[DFT (PBEsol)] O3-RhNaO2 in No. 166: atomic volume = 11 Å³/atom [expt.: volume = 10.75 Å³/atom (diffraction)]
[PBE+D3(BJ)] rock-salt SrS, +1.5% (001) biaxial strain: hole effective mass (harmonic mean over directions) = 0.541 m_e, E(ε) − E(0) = 4.300 meV/atom, direction-averaged in-plane stress σip (positive for tension) = 1.851 GPa
[PET-OMAD-S (machine-learned potential)] ZrHf2C2N in No. 156: B0 = 235 GPa
[DFT (PBEsol)] Zn3Ni in No. 123: near-Fermi-level density of states (DOS, window half-width ≈ 0.2 eV) = 0.364 states/eV per atom, mean magnitude of the group velocity on the Fermi surface = 6.597 10⁵ m/s, direction-averaged Drude plasma frequency = 7.307 eV, ħω_p,ab = 7.142 eV, intraband plasma frequency ωp (E ∥ c) = 7.625 eV, bulk resistivity × MFP, directional mean = 8.267 10⁻¹⁶ Ω m²
[DFT (PBEsol)] rock-salt LaS, +3% biaxial (001) strain at constant perpendicular cell length: computed band-gap energy = 0.0 eV [expt.: unstrained LaS (Fm-3m): band gap = 0 eV (a metal, no gap)]
[DFT (PBEsol)] CuAl in No. 187: E_form = -0.1 eV atom⁻¹ [expt.: CuAl (C2/m): formation enthalpy = -9.8 kcal/mol (298 K)]
[GFN1-xTB (tight binding)] zinc-blende GaAs in F-43m, -1% uniaxial strain along [110]: atomic volume = 24 Å³/atom [expt.: unstrained GaAs (F-43m): volume = 22.59 Å³/atom (diffraction)]
[DFT (PBEsol)] zinc-blende AlP: theoretical density = 2.350 g/cm3, average nearest-neighbor distance ⟨dNN⟩ = 2.369 Å, unit cell dimension a = 5.471 Å, ⟨dNN⟩ (P site, 4-fold coordination) = 2.369 Å [expt.: density = 2.4 g/cm³ (cubic, 300 K), a = 5.47 Å (300 K)]
[DFT (LDA)] SnCsAs in No. 186: B0 = 31 GPa
[PET-OMat-S (machine-learned potential)] BP in Fm-3m: atomic volume = 10 Å³/atom [expt.: BP (F-43m): volume = 11.68 Å³/atom (diffraction)]
[DFT (PBEsol)] Cu3Au-type SnPt3, -1% (001) biaxial strain: near-Fermi-level density of states (DOS, window half-width ≈ 0.2 eV) = 0.286 states/eV per atom, mean magnitude of the group velocity on the Fermi surface = 3.275 10⁵ m/s, direction-averaged Drude plasma frequency = 2.371 eV, ħω_p,ab = 2.467 eV, intraband plasma frequency ωp (E ∥ c) = 2.167 eV, bulk resistivity × MFP, directional mean = 30.75 10⁻¹⁶ Ω m²
[DFT (PBEsol)] ZrTaC2 in No. 115: theoretical density = 8.291 g/cm3, average nearest-neighbor distance ⟨dNN⟩ = 2.102 Å, unit cell dimension a = 3.462 Å, c-axis length = 4.950 Å, ⟨dNN⟩ (Zr site, 4-fold coordination) = 2.184 Å